Computed values

Mo$_3$VSe$_4$Te$_4$ (Cm, No. 8) / DFT-PBEsol / density of states within about 0.4 eV of the Fermi level: 0.473 states/eV per atom
AlBNAs (R3m, No. 160), pressurized to 2 GPa / DFT (LDA) / calculated band gap: 0.00 eV
In$_2$AlPSb$_2$ (I$\bar{4}$m2, No. 119) / DFT-PBEsol / volume: 29.6 Å³ per atom
Sc2O2Se (I4/mmm) / DFT-PBE / volume: 15.0 Å³ per atom
Zr$_2$TiGeO$_8$ (Cm, No. 8) / rigid-ion Morse (force field) / volume: 13.4 Å³ per atom
La$_3$CeO$_4$ (Amm2, No. 38), pressurized to 15 GPa / DFT-PBE / volume: 19.4 Å³ per atom
4H-silicon carbide (P6$_3$mc, No. 186), initially P63mc, polymorph 1 / SevenNet-l3i5+D3(BJ) (machine-learned potential) / volume: 10.3 Å³ per atom [measured: SiC (R3m): volume = 10.33 Å³/atom (diffraction)]
MoSe$_2$ (molybdenum diselenide), nanosheet, both in-plane lattice constants changed by -1.5% / DFT-PBE / lowest optical phonon at the zone centre (negative if imaginary): 164.0 cm⁻¹
Sn$_3$SiO$_8$ (R$\bar{3}$, No. 148), [11$\bar{2}$0] axis strained uniaxially by +3% / DFT-r2SCAN / mean electron mass: 0.20 electron masses
Al$_4$As$_3$Sb (R3m, No. 160), biaxially strained by -1% in the (0001) plane / GFN1-xTB (tight binding) / volume: 22.3 Å³ per atom
rutile germania (P4$_2$/mnm, No. 136), biaxially strained by +0.8% in the (001) plane / HSE06@PBE / calculated band gap: 3.81 eV [measured: unstrained GeO2 (rutile, P42/mnm): band gap = 4.68 eV]
Ca$_2$BiCl (P3m1, No. 156), cell parameters taken from Ca$_2$SbCl / HSE06@PBE / calculated band gap: 1.37 eV
ScAl2N3 (Cmc21) / DFT-PBE / volume: 11.7 Å³ per atom
GeSSe (P3m1, No. 156) / PBE+D3(BJ) (remark: doubtful: the gap is so narrow that the bands may be crossed or inverted) / calculated smallest direct gap: 0.783 eV
RbO (Fm$\bar{3}$m, No. 225) / rSCAN / density of states within about 0.2 eV of the Fermi level: 3.707 states/eV per atom / mean Fermi velocity: 1.259 10⁵ m/s
NbMo$_2$ (Fmmm, No. 69) / PET-MAD-S 1.6 (machine-learned potential) (remark: without LO-TO splitting) / top optical phonon: 209 cm⁻¹
TaRe (Cmmm, No. 65), [010] axis strained uniaxially by -0.5% / PET-OMat-S (machine-learned potential) / lowest optical phonon at the zone centre (negative if imaginary): 130.7 cm⁻¹
TaV$_2$Ga$_2$ (P4/mbm, No. 127) / DFT-PBE / energy of formation: -0.18 eV per atom
ZrNbNi$_2$ (Pm, No. 6) / SCAN / calculated band gap: 0.00 eV
InAl$_2$As$_3$ (P3m1, No. 156) / DFT-r2SCAN / mean electron mass: 0.10 electron masses
Cr2HfGe2 (P2/c) / DFT-PBE / largest spin moment on one atom: 2.160 μB
W2TiGeSi5 (I4mm) / DFT-PBEsol / energy of formation: -0.44 eV per atom
Ba$_2$ZrTiO$_6$ (P4mm, No. 99), cell parameters taken from Pb$_2$ZrTiO$_6$ / DFT (LDA) / calculated band gap: 1.91 eV [measured: unstrained Ba2ZrTiO6 (alloy, Pm-3m): band gap = 3.3 eV (diffuse reflectance)]
HfZr$_2$SiO$_8$ (P$\bar{4}$m2, No. 115) / DFT-PBE / hole mass (harmonic mean over directions): 1.508 m_e